DFT results

* ScAg2Al3 (space group P6/mmm): DFT-PBEsol volume 17.6 Å³ per atom
* In2AlN3 (space group P3m1), (0001)-plane biaxial strain: -3%: DFT-PBEsol volume 13.2 Å³ per atom
* HfZr2S2Se4 (space group P3m1), (0001)-plane biaxial strain: -1.5%: r2SCAN+D3(BJ) volume 23.9 Å³ per atom
* TiPtAuAg (space group I-4m2): DFT (r2SCAN) volume 16.1 Å³ per atom
* BaZn2As2 (space group P4/mmm): PET-MAD-S 1.6 (machine-learned potential) (remark: doubtful: it relaxed to a cell whose proportions differ from the given one's by over 8%) volume 22.8 Å³ per atom; vs observed: BaZn2As2 (Pnma): volume = 23.19 Å³/atom (diffraction)
* ScAl3N4 (space group Amm2), pressure: 8 GPa: DFT (LDA) volume 10.7 Å³ per atom
* AgIn2BiI6 (space group R3): HISS volume 41.9 Å³ per atom
* Rb2SrPb2Se4 (space group C2/m): DFT-PBEsol volume 33.6 Å³ per atom
* Pt4Pd3Si (space group I4/mmm): DFT-PBEsol volume 14.5 Å³ per atom
* La3YSb4 (space group Cmmm): MACE-MPA-0 (machine-learned potential) volume 33.9 Å³ per atom
* PdAl (space group P213), (001)-plane biaxial strain: -1%: PET-MAD-S 1.6 (machine-learned potential) volume 14.2 Å³ per atom
* InGa4Bi5 (space group I-4m2): hybrid DFT (HSE06) volume 33.3 Å³ per atom
* Ag2In2SeTe3 (space group C2): optPBE-vdW volume 33.9 Å³ per atom
* K6OSI2 (space group Fm-3m): DFT-PBEsol volume 34.7 Å³ per atom
* CaNi4S8 (space group R-3m): hybrid DFT (HSE06) volume 19.7 Å³ per atom
* Zr3Pt3Ge2C (space group I-4m2): mBEEF volume 18.2 Å³ per atom
* tetrarooseveltite (bismuth arsenate), (110)-plane biaxial strain: -0.5%: DFT (r2SCAN) volume 12.6 Å³ per atom; vs observed: unstrained BiAsO4 (I41/a): volume = 12.58 Å³/atom (diffraction)
* SrZnGaGe2 (space group I-4m2): PET-MAD-S 1.6 (machine-learned potential) (remark: doubtful: it relaxed to a cell whose proportions differ from the given one's by over 8%) volume 21.3 Å³ per atom
* VMoGe4 (space group Cmmm): DFT (LDA) volume 14.4 Å³ per atom
* NiAs-type magnesium selenide, (0001)-plane biaxial strain: -1.5%: DFT (r2SCAN) volume 20.0 Å³ per atom
* Cu2TlAlS4 (space group I-42m): PBEsol+U volume 19.8 Å³ per atom
* Ca4ZnCdAs4 (space group Cm): vdW-DF2 volume 26.8 Å³ per atom
* BSi2P (space group I-42d): DFT (r2SCAN) volume 15.2 Å³ per atom
* Mg2ZnN2 (space group C2/m): DFT (r2SCAN) volume 13.3 Å³ per atom